First-principles data

Compound & Space group & System & experiment & Method & Remark & Result \\
\hline
ScGa3O6 & Cm & - & - & DFT-LDA & doubtful & directionally averaged hole effective mass (harmonic mean) 1.039 m₀ \\
Ta2O5 & Pmmn & -1% uniaxial strain along [001] & - & DFT (PBE) & - & directionally averaged hole effective mass (harmonic mean) 2.198 m₀; strain energy per atom 1.741 meV/atom; tension-positive uniaxial stress -4.481 GPa \\
Sc3TaO7 & C222_1, #20 & +2% biaxial strain in (001), no Poisson relaxation & - & revTPSS & - & directionally averaged hole effective mass (harmonic mean) 1.561 m₀ \\
MnO & R-3m, #166 & -1% axial strain in the [11-20] direction & unstrained MnO (R-3m): ordered moment = 4.61 μB (for Mn, 2 K, neutron powder diffraction) & DFT (PBEsol) & - & directionally averaged hole effective mass (harmonic mean) 0.703 m₀; maximum atom-resolved spin moment 4.262 Bohr magnetons; strain energy per atom 0.603 meV/atom; tension-positive uniaxial stress -1.728 GPa \\
Hf3ZrO8 & P-4m2, #115 & uniaxial strain ∥ [100]: +1.5%, transverse dimensions constant & - & DFT (PBE) & doubtful: the differences between the cells may be largely numerical noise or rounding & directionally averaged hole effective mass (harmonic mean) 1.562 m₀ \\
CdF2 & - & sheet & - & DFT (PBE) & doubtful & directionally averaged hole effective mass (harmonic mean) 1.956 m₀ \\
CdN2 & I4/mmm, #139 & - & - & DFT-LDA & - & directionally averaged hole effective mass (harmonic mean) 3.797 m₀ \\
YLuSi2O7 & C2 & -0.8% uniaxial strain along [001] & - & r2SCAN meta-GGA & - & directionally averaged hole effective mass (harmonic mean) 2.452 m₀; strain energy per atom 0.384 meV/atom; tension-positive uniaxial stress -1.020 GPa \\
SrTiN2 & P4/nmm, #129 & - & - & r2SCAN meta-GGA & doubtful & directionally averaged hole effective mass (harmonic mean) 0.437 m₀ \\
MgLa2O4 & I4/mmm & +1.6% biaxial strain in the (001) plane & - & LAK & doubtful & directionally averaged hole effective mass (harmonic mean) 2.364 m₀ \\
HfZrTi2O8 & C222 & +3% uniaxial strain along [010] & - & mBJ & doubtful & directionally averaged hole effective mass (harmonic mean) 4.118 m₀ \\
LaYAl2O6 & R32, #155 & +3.6% axial strain in the [11-20] direction & - & DFT-LDA & doubtful: the cells may differ in a second way, such as a distortion that only some of them made, so their differences needn't come from the stated change & directionally averaged hole effective mass (harmonic mean) 1.052 m₀ \\
YSb3Te6 & Cm, #8 & using the BiSb3Te6 cell parameters & - & PBE+D3(BJ) & doubtful: the gap is so narrow that the bands may be inverted & directionally averaged hole effective mass (harmonic mean) 0.175 m₀ \\
GaAlO3 & I4/mcm, #140 & - & - & r2SCAN meta-GGA & - & directionally averaged hole effective mass (harmonic mean) 1.447 m₀ \\
Pb2ZrTiO6 & Imm2, #44 & shear strain of +1.5% between the [001] and [010] directions & - & r2SCAN meta-GGA & - & directionally averaged hole effective mass (harmonic mean) 0.579 m₀; strain energy per atom -0.195 meV/atom; shear stress component 0.454 GPa \\
Pb2BiTaO6 & R-3, #148 & +1% axial strain in the [11-20] direction & - & DFT (PBE) & doubtful & directionally averaged hole effective mass (harmonic mean) 0.503 m₀ \\
ZnV2O6 & C2, #5 & - & - & DFT (PBE) & - & directionally averaged hole effective mass (harmonic mean) 2.370 m₀ \\
In2SeS & P-6m2 & - & - & PBE+D3(BJ) & - & directionally averaged hole effective mass (harmonic mean) 0.176 m₀ \\
Si2CO2 & I-4m2, #119 & - & - & PBE+D3(BJ) & doubtful & directionally averaged hole effective mass (harmonic mean) 1.013 m₀; Hill shear modulus 58.83 GPa; VRH-averaged elastic modulus E 139.5 GPa; elastic stiffness constant C44 23.65 GPa; VRH Poisson's ratio 0.186 \\
InAlSe2 & Cm, #8 & uniaxial strain ∥ [100]: +2%, transverse dimensions constant & - & PBE+D3(BJ) & - & directionally averaged hole effective mass (harmonic mean) 0.337 m₀; strain energy per atom 3.491 meV/atom; tension-positive uniaxial stress 2.323 GPa \\
Be2LuN2Cl & P-6m2, #187 & - & - & mBJ & doubtful & directionally averaged hole effective mass (harmonic mean) 1.169 m₀ \\
ScInGa2O6 & R3, #146 & - & - & DFT (PBEsol) & doubtful & directionally averaged hole effective mass (harmonic mean) 1.924 m₀ \\
BaSr3F8 & Pm-3m, #221 & - & - & DFT-LDA & - & directionally averaged hole effective mass (harmonic mean) 2.864 m₀ \\
Ga2AlN3 & P3m1 & +1.5% biaxial strain in the (0001) plane, other dimensions held & - & DFT (PBEsol) & - & directionally averaged hole effective mass (harmonic mean) 0.613 m₀; strain energy per atom 7.137 meV/atom; average of the two in-plane principal stresses (tension taken as positive) 6.848 GPa \\